compound; symmetry; case; functional; result; lab value
NaPd2Al; P4/mmm; -; r2SCAN; "G 34.5 GPa; E 90 GPa"; -
CeCoB₄; I4/mmm; -; r2SCAN; theoretical bandgap 0.00 eV; -
Ge2ON2; Pnnm; -; r2SCAN; mean atomic volume 14.1 Å³/atom; Ge2ON2 (Cmc21): volume = 13.68 Å³/atom (diffraction)
Y12Fe5Pb; Immm; double counting: fixed, bands: r2scan, kelvin: 300; r²SCAN+DMFT at 300 K with a fixed double counting, paramagnetic; "charge gap of the paramagnetic DMFT solution 0.0 eV; maximum persistent local moment μ_loc (one Cartesian component, paramagnetic DMFT) 0.61 μB; highest DMFT-calculated instantaneous local moment along the quantization axis 1.88 μB"; -